First-principles data

DFT-r2SCAN predicts that Ca2SnSiTe6 (C2/m) has a volume of 36 Å³ per atom.
DFT-r2SCAN predicts that Co2Be (I4/mcm) has a volume of 9 Å³ per atom.
r2SCAN+rVV10 predicts that CoRhBi (Cmcm) has a volume of 17 Å³ per atom.
r2SCAN+rVV10 gives ZrSnSiO6 (Pna21) a volume of 12 Å³ per atom.
DFT-r2SCAN gives Rh(BF4)F2 (I4/mcm) a volume of 12 Å³ per atom.
DFT-r2SCAN predicts that ZrNbAl (I4_1md) has a volume of 19 Å³ per atom.
r2SCAN+U+rVV10 gives VN2O7 (P2_1/c) (NM calculation) a volume of 13 Å³ per atom.
DFT-HSE06 gives LiPaUO6 (Pbcn) a volume of 12 Å³ per atom.
r2SCAN+U predicts that Ca2TiVO6 (P21/c) has a volume of 11 Å³ per atom.
DFT-r2SCAN predicts that La2NiTcO6 (P2_1/c) has a volume of 12 Å³ per atom.
r2SCAN+rVV10 gives MgAuInSe2 (P2_1/m) a volume of 24 Å³ per atom.
DFT-r2SCAN predicts that rhodium sesquisulfide (R-3c) has a volume of 16 Å³ per atom. In the lab, Rh2S3 (Pbcn) shows a volume of 15.54 Å³/atom (diffraction).
r2SCAN+U+rVV10 predicts that Bi2Fe2O5 (P-3) has a volume of 14 Å³ per atom.
r2SCAN+U predicts that BiMg2Fe3O9 (P6_322) has a volume of 11 Å³ per atom.
DFT-r2SCAN predicts that Ta2Ir5Si (Cmc21) has a volume of 15 Å³ per atom.
r2SCAN+U gives Cu2CdO4 (Fd-3m) a volume of 11 Å³ per atom.
DFT-r2SCAN predicts that AlN3 (C2) has a volume of 67 Å³ per atom.
r2SCAN+rVV10 predicts that Rb12GaGe4VS18 (Cm) has a volume of 30 Å³ per atom.
DFT-r2SCAN gives CrAgIn8 (Pm-3m) a volume of 26 Å³ per atom.
r2SCAN+rVV10 gives Hf3MoAs6 (Pmc2_1) a volume of 18 Å³ per atom.
DFT-PBEsol gives NiPdAu3 (Cm) a volume of 15 Å³ per atom.
DFT-r2SCAN gives Zr2GeN4 (P2_12_12_1) a volume of 13 Å³ per atom.
DFT-r2SCAN predicts that Ni4Pd4Cu (I4/mmm) has a volume of 13 Å³ per atom.
DFT-PBEsol predicts that Sr7Nb5O18 (P2_1/c) has a volume of 13 Å³ per atom.
DFT-r2SCAN gives Ag2IrWO6 (Cmmm) a volume of 12 Å³ per atom.
r2SCAN+rVV10 gives ZrSeF2 (P4/nmm) a volume of 16 Å³ per atom.
r2SCAN+rVV10 gives Al2TiTe5 (P3m1) a volume of 29 Å³ per atom.
DFT-r2SCAN gives MgTaO3 (P-1) (no spin) a volume of 11 Å³ per atom.
DFT-r2SCAN predicts that AgZn2F6 (P2_1/c) has a volume of 13 Å³ per atom.
r2SCAN+rVV10 gives GdBrF (P6_3mc) a volume of 22 Å³ per atom.
DFT-r2SCAN predicts that BaSnNbN3 (P4/nmm) has a volume of 17 Å³ per atom.
DFT-r2SCAN predicts that B1 yttrium mononitride (NM calculation) has a volume of 15 Å³ per atom. Experiment gives YN (Fm-3m) a volume of 14.50 Å³/atom (diffraction).